DFT results

According to r2SCAN, 2H-vanadium ditelluride (remark: doubtful: it includes the strain energy of another functional's geometry) has a formation energy from the elements of -0.41 eV atom⁻¹.

According to optB86b-vdW, CrCo2Al (space group Fm-3m) (remark: doubtful: it includes the strain energy of another functional's geometry) has a formation energy from the elements of -0.23 eV atom⁻¹.

According to PBEsol, La5YTa2O14 (space group C2/m) has a formation energy from the elements of -3.45 eV atom⁻¹.

According to MACE-MPA-0 (machine-learned potential), Hf3 O8 Zr1 (space group P-42m) has a formation energy from the elements of -3.64 eV atom⁻¹.

According to PET-OMat-S (machine-learned potential), Au1 Pd1 (space group R-3m) has a formation energy from the elements of -0.08 eV atom⁻¹.

According to PBE, scheelite-type barium tungstate has a formation energy from the elements of -2.66 eV atom⁻¹. In the lab, it shows a formation enthalpy of -2.91 eV/atom (298 K).

At the vdW-DF-C09 level, O5 Ti1 W1 (space group Pmn21) (remark: doubtful: it includes the strain energy of another functional's geometry) shows a formation energy from the elements of -2.66 eV atom⁻¹.

According to MACE-MPA-0+D3(BJ) (machine-learned potential), Al2 Ga1 In1 O8 Zn2 (space group C2/m) has a formation energy from the elements of -2.30 eV atom⁻¹.

According to PET-MAD-S 1.6 (machine-learned potential), Hf2 N6 Nb3 Ti1 (space group P3m1) has a formation energy from the elements of -1.64 eV atom⁻¹.

According to PET-MAD-S 1.6 (machine-learned potential), Hg1 Pt3 (space group Pm-3m) has a formation energy from the elements of 0.02 eV atom⁻¹.

According to PBE+rVV10L, Al1 Lu1 Ni1 Re1 (space group F-43m) (remark: doubtful: it includes the strain energy of another functional's geometry) has a formation energy from the elements of -0.04 eV atom⁻¹.

According to PBE, C3 Ge3 Si4 Sn2 (space group Cm) (remark: doubtful: it includes the strain energy of another functional's geometry) has a formation energy from the elements of 0.48 eV atom⁻¹.

At the PET-OMat-S (machine-learned potential) level, Rh1 Ru2 (space group Cmcm) shows a formation energy from the elements of 0.00 eV atom⁻¹.

At the PBE level, yttrium oxychloride (space group P4/nmm) (remark: doubtful: it includes the strain energy of another functional's geometry) shows a formation energy from the elements of -3.06 eV atom⁻¹. Experimentally, it has a formation enthalpy of -1005 kJ/mol (powder, 298 K, solution calorimetry in 4 N HCl).

According to r2SCAN, Ge1 Mo1 Si1 (space group Cmcm) (remark: doubtful: it includes the strain energy of another functional's geometry) has a formation energy from the elements of -0.26 eV atom⁻¹.

At the PBEsol level, In1 N4 Sc3 (space group P2/c) shows a formation energy from the elements of -1.50 eV atom⁻¹.

At the PBEsol level, Ge2SiC (space group Cm) shows a formation energy from the elements of 0.46 eV atom⁻¹.

At the r2SCAN level, β-yttrium disilicate shows a formation energy from the elements of -3.51 eV atom⁻¹.

At the LDA level, Ge1 S1 Sn1 Te1 (space group R3m) (remark: doubtful: it includes the strain energy of another functional's geometry) shows a formation energy from the elements of -0.29 eV atom⁻¹.

At the PBE+D3(BJ) level, As1 I1 Rh1 (space group P3m1) shows a formation energy from the elements of -0.29 eV atom⁻¹.

At the r2SCAN level, PtPdSi2 (space group Pmc21) (remark: doubtful: it includes the strain energy of another functional's geometry) shows a formation energy from the elements of -0.60 eV atom⁻¹.

At the MACE-MPA-0 (machine-learned potential) level, a 2D sheet of Bi1 Ga1 S3 shows a formation energy from the elements of -0.42 eV atom⁻¹.

At the PBEsol level, C1 Ge1 Si8 Sn6 (space group Amm2) (remark: doubtful: it includes the strain energy of another functional's geometry) shows a formation energy from the elements of 0.25 eV atom⁻¹.

According to LDA, Cs1 K3 (space group P4/mmm) has a formation energy from the elements of 0.01 eV atom⁻¹.